Computed values

GLLB-SC run on ordered Ba0.75Ca0.25Te (#65) (remark: doubtful) finished: me* = 0.40 m₀
rVV10 run on CN2OS2 (P212121), at 2 GPa finished: theoretical minimum direct band gap = 2.191 eV
r2SCAN+D4 run on Ca2CdTe2S (#71) finished: ε∞ (isotropic average) = 6.694, static refractive index n(0) averaged over directions = 2.587
r²SCAN run on ordered AgIn0.5Ga0.5Te2 (#82), pressure: 8 GPa (remark: without LO-TO splitting) finished: highest optical phonon frequency at Γ = 238 cm⁻¹
PBEsol run on TiNbSnC (#164) finished: bulk modulus K = 157 GPa
HSE06+BSE run on SrClI (#156) finished: lowest direct exciton binding energy = 0.736 eV, lowest dipole-allowed exciton energy = 4.498 eV, refractive index at 589 nm including excitonic effects = 1.957
MGGAC run on CGe4Si (#156) finished: density of states N(E) averaged over approximately EF ± 0.2 eV = 0.059 states/eV per atom
PBEsol run on Zr2VN3 (#38), constrained to the Nb2VN3 lattice finished: avg. NN distance rNN = 2.134 Å, mean bond length between the Zr site and its 6 nearest neighbours = 2.200 Å
PBEsol run on B2CS (#122) finished: hole effective mass mh* harmonically averaged over directions = 0.334 m₀, arithmetic mean of the Voigt and Reuss shear moduli = 218.3 GPa, aggregate Young's modulus Y (VRH) = 493.2 GPa, single-crystal elastic constant C11 = 460.9 GPa, single-crystal elastic constant C12 = 83.66 GPa
TM run on MoPt2 (#71) finished: cell volume per atom = 15.0 Å³ per atom; vs experiment: volume = 14.77 Å³/atom (diffraction)
HISS run on ScPt2Zn (#139) (remark: without LO-TO splitting) finished: highest optical phonon frequency at Γ = 280 cm⁻¹
PET-OMat-S (machine-learned potential) run on In2HfBr2I4 (C2/m) finished: formation energy = -1.00 eV/atom
CHGNet 0.3.0 (machine-learned potential) run on ordered In0.25Ga0.25Al0.5N (#82), under biaxial strain of +3% in the (001) plane (remark: without LO-TO splitting) finished: highest optical phonon frequency at Γ = 586 cm⁻¹
HSE06 run on Hf6VMoSi4 (#12) finished: cell volume per atom = 17.3 Å³ per atom
PBEsol run on TiTaWAg (P4mm), on the lattice of TiTaWRu finished: basal-plane resistivity scaling figure of merit (ρ0λ) = 8.647 10⁻¹⁶ Ω m², product of resistivity and electron mean free path along the c direction = 7.679 10⁻¹⁶ Ω m²
r²SCAN run on CoPtCu10 (#12) finished: mean bond length at the Pt site for 12-fold coordination = 2.582 Å, mean bond length at the Co site for 12-fold coordination = 2.560 Å